First-principles data

Compound	Symmetry	Case	Functional	Remark	V/N [A^3/atom]	experimental value
HfW2MoN4	P-3m1	+2.4% biaxial strain in the (11-20) plane	PET-MAD-S 1.6 (machine-learned potential)	-	11	-
GaAlNAs	P3m1	-	PET-OMat-S (machine-learned potential)	-	17	-
Ba2CuTe3	P-6	-	r²SCAN	-	49	-
Pt3NiGe2Si2	Pm	+2.4% uniaxial strain along [010]	GGA-PBE	-	15	-
GeBi2Te4	R-3m	+1% biaxial strain in the (0001) plane	GFN1-xTB (tight binding)	-	28	unstrained GeBi2Te4 (R-3m): volume 29.61 Å³/atom (diffraction)
Li2AuAlN2	Pmn21	-	PET-MAD-S 1.6 (machine-learned potential)	-	12	-
Ba2Au3Sb3O8	R32	at 2.5 GPa	GGA-PBE	-	16	-
Ta2VNb3C6	C2/m	+2.25% biaxial strain in the (100) plane	PET-OMAD-S (machine-learned potential)	-	11	-
HfS2	P63/mmc	-	PBE+D3(BJ)	-	21	-
Hf3TiO8	I-42m	+1.2% uniaxial strain along [110]	PET-MAD-S 1.6 (machine-learned potential)	-	11	-
Ge3Si5	P3m1	-1% biaxial strain in the (0001) plane	GFN1-xTB (tight binding)	-	22	-
MgZn2O3	Imm2	-	GGA-PBE	-	12	-
FeNiTe2	P-3m1	-2.4% biaxial strain in the (11-20) plane	SevenNet-0 (machine-learned potential)	-	18	-
Mo4Ag	Fmmm	+1.5% uniaxial strain along [010]	GGA-PBE	-	16	-
Al3Ga2P5	R3m	-	GFN1-xTB (tight binding)	-	22	-
CsCl-type LiHg	Pm-3m	-	GGA-PBEsol	doubtful	18	volume 17.76 Å³/atom (diffraction)